{"formula": "KCuU2V2O12", "sg": "#14", "xc": "r²SCANh", "calculated band gap [eV]": 2.4}
{"formula": "Zn17Zr18N36", "sg": "#156", "xc": "DFT (r2SCAN)", "density [g/cm³]": 6.12, "energy above competing phases [meV/atom]": 56, "cohesive energy [eV/atom]": 5.30, "states at Fermi level [per eV per atom]": 0.25}
{"formula": "CuSc2Ti8N8", "sg": "#5", "xc": "DFT (r2SCAN)", "formation energy [eV per atom]": -1.6}
{"formula": "SnO(SeO4)", "sg": "#15", "xc": "r²SCAN+rVV10", "density-of-states mass of the electrons [mₑ]": 0.45, "density-of-states mass of the holes [mₑ]": 7.43, "electrons' least distance to the next band, among the states near their edge [eV]": 1.62, "electron mass in the lightest direction [mₑ]": 0.40, "electron mass in the heaviest direction [mₑ]": 0.51, "distance from the electrons' edge to the other spin's [eV]": 0.00}
{"formula": "K2MgSi", "sg": "#194", "xc": "DFT (r2SCAN)", "net magnetic moment [μB per atom]": 0.0}
{"formula": "NaRh3O6", "sg": "#63", "xc": "DFT (r2SCAN)", "shear modulus [GPa]": 25, "Young's modulus [GPa]": 67}
{"formula": "Ti3Al5", "sg": "#12", "xc": "DFT (r2SCAN)", "volume [Å³ per atom]": 16}
{"formula": "Zn4B6O13", "sg": "#217", "xc": "HSE06 with spin-orbit coupling where it matters, over all directions", "mean electron effective mass [electron masses]": 0.68}
{"formula": "CaCd(SO4)2", "sg": "#119", "xc": "hybrid DFT (HSE06)", "calculated band gap [eV]": 6.0}
{"formula": "Hf4O5", "sg": "#87", "case": "(321)-oriented surface", "xc": "DFT (r2SCAN)", "work function [eV]": 4.0}
{"formula": "BaPt4Cu", "sg": "P-6m2", "xc": "DFT (r2SCAN)", "density [g/cm³]": 14.46, "energy above competing phases [meV/atom]": 6, "cohesive energy [eV/atom]": 5.33, "states at Fermi level [per eV per atom]": 0.58}
{"formula": "Al4CO4 (aluminum tetraoxycarbide)", "sg": "#9", "xc": "the study of doping limits (r²SCAN, against HSE06's band edges)", "p-type doping limit above the valence-band top [eV]": 1.47, "n-type doping limit below the conduction-band bottom [eV]": -0.24}
{"formula": "HfZnSi", "sg": "#62", "case": "(112)-oriented surface", "xc": "DFT (r2SCAN)", "work function [eV]": 4.3}
{"formula": "AgCu2VTe4", "sg": "#111", "xc": "r²SCAN+rVV10", "shear modulus [GPa]": 16, "Young's modulus [GPa]": 41}
{"formula": "Cu15Sb4SiTe20", "sg": "#82", "xc": "DFT (r2SCAN)", "net magnetic moment [μB per atom]": 0.0}
{"formula": "HoPd2Sn", "sg": "#225", "xc": "DFT (r2SCAN)", "remark": "4f moments left out", "net magnetic moment [μB per atom]": 0.0}
{"formula": "orthorhombic niobium oxyphosphate", "sg": "#62", "xc": "DFT (r2SCAN)", "volume [Å³ per atom]": 15, "expt.": "volume = 14.25 Å³/atom (diffraction)"}
{"formula": "LaB3C3", "sg": "Pm-3n", "case": "interstitial H", "xc": "the study of a defect (r²SCAN, against HSE06's band edges)", "defect's formation energy in mid-gap, under the growth that favours it [eV]": 2.49}
{"formula": "SrRuO3 (SRO)", "sg": "#62", "xc": "DFT (r2SCAN)", "bulk modulus [GPa]": 123, "expt.": "bulk modulus = 192 GPa (orthorhombic perovskite, powder, 300 K, high-pressure XRD equation of state)"}
{"formula": "CsAlTh2Ti2O10", "sg": "#14", "xc": "DFT (r2SCAN)", "mean surface energy of the equilibrium shape [J/m²]": 0.59, "share of the equilibrium shape on its main form of face [%]": 64, "flatness of the equilibrium shape": 3.27, "elongation of the equilibrium shape": 1.09, "sphericity of the equilibrium shape": 0.70, "formation energy of a 5 nm particle [eV per atom]": -3.396}
{"formula": "ScInSe2", "sg": "#194", "case": "(0001)-oriented surface", "xc": "DFT (r2SCAN)", "surface energy [J/m²]": 0.1}
{"formula": "Sr6Pb2O", "sg": "#225", "xc": "DFT (r2SCAN)", "remark": "with most of the surface rearranged", "mean surface energy of the equilibrium shape [J/m²]": 0.52, "share of the equilibrium shape on its main form of face [%]": 92, "flatness of the equilibrium shape": 1, "elongation of the equilibrium shape": 1, "sphericity of the equilibrium shape": 0.94, "formation energy of a 5 nm particle [eV per atom]": -0.959}
{"formula": "Ba4Nd2Cu5TaO14", "sg": "#127", "xc": "DFT (r2SCAN)", "remark": "4f moments left out", "largest atomic moment [μB]": 0.50, "magnetisation [T]": 0.00, "size of the spin polarisation at Fermi level [%]": 0.00, "lead of parallel spins over the best other order [meV per magnetic atom]": -64}
{"formula": "NaAgTa2O6", "sg": "#12", "case": "(110)-oriented surface", "xc": "DFT (r2SCAN)", "ionization potential [eV]": 6.6}